Calculations on rhombohedral cadmium zirconate (No. 161) with MACE-MPA-0 (machine-learned potential) yield a formation energy from the elements of -2.55 eV atom⁻¹.
Calculations on monoclinic Ti$_{2}$ZrNbSi$_{8}$ (No. 8) with SevenNet-l3i5 (machine-learned potential) yield an aggregate shear-wave velocity V$_{S}$ of 3.948 km s⁻¹ and a Debye temperature Θ$_{D}$ from the average sound velocity of 530.6 K.
Calculations on Hg$_{In}$ in monoclinic H$_{2}$InCrO$_{4}$ (No. 6) (1 out of 4) with GGA-PBE yield a cell length a of 4.545 Å, a b of 3.152 Å, a unit cell dimension c of 5.187 Å, a mean dopant–neighbour distance over the 6 closest atoms of 2.349 Å and an atomic volume change ΔΩ/Ω$_{0}$ of 1.391 %.
Calculations on InAlPAs (P3m1) with GGA-PBEsol yield a theoretical energy band gap of 0.80 eV.
Calculations on monoclinic LiAg$_{2}$(001) (No. 10) (6.7 Å thick film) with GGA-PBE yield a theoretical energy band gap of 0.00 eV.
Calculations on v$_{Te}^{0}$ (site 4 of 4) in orthorhombic WMo$_{3}$Te$_{8}$ (No. 44) (periodic cell with 24 atoms) with HSE06@PBE yield a theoretical maximum bandgap in the neighbourhood of the Fermi energy of 0.712 eV and a theoretical E$_{LUMO}$ − E$_{HOMO}$ of 0.712 eV.
Calculations on a sheet of Sn2GeSe6 (P-31m) (1 layer) with PET-OMAD-S+D3(BJ) (machine-learned potential) yield an energy of cleavage of 0.58 J/m2.
Calculations on a nanosheet of In$_{3}$Al$_{3}$Se$_{4}$Te$_{2}$ with r²SCAN (remark: doubtful) yield an IP of 5.59 eV.
Calculations on rhombohedral NaCrSe$_{2}$(11$\bar{2}$0) (No. 166) (7.4 Å thick film) with PBEsol0 yield a maximum atom-resolved spin moment of 3.112 μB.
Calculations on cubic TaNbTc$_{2}$ (No. 225) with GGA-PBEsol yield a theoretical energy band gap of 0.00 eV.
Calculations on a nanosheet of monoclinic Sn$_{2}$AsPCl$_{2}$ (No. 6) (1 ML) with rVV10 (remark: doubtful) yield an IP of 5.77 eV.
With GGA-PBEsol, we obtain for CuGaSTe (R3m) a formation energy from the elements of -0.35 eV atom⁻¹.
With GGA-PBEsol, we obtain for rhombohedral InGa$_{2}$AlSb$_{4}$(11$\bar{2}$0) (No. 160) (4.4 Å thick film) a theoretical min. direct gap of 1.308 eV.
With GGA-PBEsol, we obtain for the (0001) surface of alpha-quartz SiO2 (P3221) (7.3 Å film) an IP of 8.50 eV. As measured, SiO2 (amorphous) has an ionisation energy of 9.4 eV.
With revPBE, we obtain for Ga$_{Si}$ (site 2 of 3) in trigonal PbSiC$_{2}$ (No. 156) (1 out of 9) (remark: doubtful) a total spin moment per cell of 0.007 μB and a maximum atom-resolved spin moment of 0.001 μB.
Calculations on cubic magnesium silicide (No. 225) with GGA-PBEsol yield a cell length a of 6.326 Å. In experiments on it, a = 6.351 Å.
With rSCAN, we obtain for cubic CsK$_{3}$F$_{4}$ (No. 221) (remark: doubtful: it includes the strain energy of another functional's geometry) a mixing energy relative to CsF and KF in the Fm$\bar{3}$m structure of 60.25 meV atom⁻¹.
Calculations on rhombohedral Cd$_{2}$HfSnO$_{6}$ (No. 146) with HSE03 yield a theoretical energy band gap of 3.37 eV.
Calculations on a nanosheet of monoclinic WMoS$_{2}$Se$_{2}$ (No. 8) (2-layer) with HSE06@PBE yield a theoretical energy band gap of 1.41 eV. Experiment gives WMoS2Se2 (alloy, P63/mmc) an optical gap of 1.74 eV (nanostructure, UV-Vis absorbance).
With GGA-PBE, we obtain for monoclinic Ta$_{3}$NbAs$_{4}$P$_{4}$ (No. 8) a theoretical energy band gap of 0.00 eV.
Calculations on rhombohedral BiGaO$_{3}$(11$\bar{2}$0) (No. 161) (5.5 Å thick film) with GGA-PBEsol yield a surface energy per unit area of 0.77 J/m2.
With GGA-PBE, we obtain for Nb$_{Ti}^{0}$ in orthorhombic TiNbSi$_{4}$ (No. 38) (periodic cell with 30 atoms) a near-Fermi-level density of states (DOS, window half-width ≈ 0.4 eV) of 0.417 states/eV per atom.
With GGA-PBE, we obtain for bcc niobium(110) (7.0 Å thick film) a near-Fermi-level density of states (DOS, window half-width ≈ 0.2 eV) of 1.393 states/eV per atom.
With PW91, we obtain for a (100)-oriented slab of InGaAlAs$_{3}$ (film thickness ca. 8 Å, Miller indices {100} referred to the underlying tetragonal lattice) an electron affinity of 4.05 eV.